compound; symmetry; case; method; remark; result; experiment
ordered Zr₀.₅Ti₀.₅N; R3̄m, rhombohedral; -; PBEsol; -; "electronic DOS in a window of about ±0.2 eV centered on the Fermi energy 0.386 states/eV per atom; ⟨vF⟩ 6.854 10⁵ m/s"; -
PtTiSi₂; Pmma, orthorhombic; -; revPBE; -; electronic DOS in a window of about ±0.2 eV centered on the Fermi energy 0.516 states/eV per atom; -
TaN; P63/mmc; -; r²SCAN; -; electronic DOS in a window of about ±0.2 eV centered on the Fermi energy 0.238 states/eV per atom; -
HfVSSe₃; P3m1, trigonal; -; LDA; -; "electronic DOS in a window of about ±0.2 eV centered on the Fermi energy 0.404 states/eV per atom; spin polarisation of the electronic states near the Fermi level 26.54 %; largest local spin magnetic moment μ_spin 0.930 μ_B"; -
MgSnTe₂; R3̄m, rhombohedral; P = 3 GPa; r²SCAN+D3(BJ); doubtful; electronic DOS in a window of about ±0.2 eV centered on the Fermi energy 0.048 states/eV per atom; -
InPd₂; P6₃/mmc, hexagonal; P = 6 GPa; PBE; -; electronic DOS in a window of about ±0.2 eV centered on the Fermi energy 0.351 states/eV per atom; -
L12 FeNi₃; Pm3̄m, cubic; -; LDA; -; "electronic DOS in a window of about ±0.2 eV centered on the Fermi energy 0.822 states/eV per atom; ⟨vF⟩ 2.894 10⁵ m/s; spin polarisation of the electronic states near the Fermi level -61.15 %; VRH shear modulus G 115.0 GPa; Young's modulus (Voigt–Reuss–Hill average) 298.9 GPa; elastic tensor component C11 345.6 GPa"; C11 250.8 GPa (rectangular parallelepiped resonance)
TiZrFeSrO₆; F4̄3m, cubic; lattice fixed to that of SrCaZrTiO₆; PBE; -; "electronic DOS in a window of about ±0.2 eV centered on the Fermi energy 0.406 states/eV per atom; spin polarisation of the electronic states near the Fermi level -100 %; largest local spin magnetic moment μ_spin 3.547 μ_B"; -
AuPt; R3̄m, rhombohedral; -; PBE; -; "electronic DOS in a window of about ±0.2 eV centered on the Fermi energy 0.603 states/eV per atom; ⟨vF⟩ 6.215 10⁵ m/s; VRH shear modulus G 45.03 GPa; Young's modulus (Voigt–Reuss–Hill average) 125.2 GPa; elastic tensor component C11 284.2 GPa; elastic tensor component C12 150.3 GPa"; -
ordered Hf₀.₅Zr₀.₅C; P4/mmm, tetragonal; -; rev-vdW-DF2; -; electronic DOS in a window of about ±0.2 eV centered on the Fermi energy 0.138 states/eV per atom; -
CrNb₃N₄; C2/m, monoclinic; -; optB86b-vdW; not the ground state; "electronic DOS in a window of about ±0.2 eV centered on the Fermi energy 0.513 states/eV per atom; spin polarisation of the electronic states near the Fermi level 19.77 %; largest local spin magnetic moment μ_spin 2.248 μ_B"; -
FeB-type HfSi; Pnma, orthorhombic; strained +4.5% in shear between [010] and [100]; PBEsol; -; electronic DOS in a window of about ±0.2 eV centered on the Fermi energy 0.222 states/eV per atom; -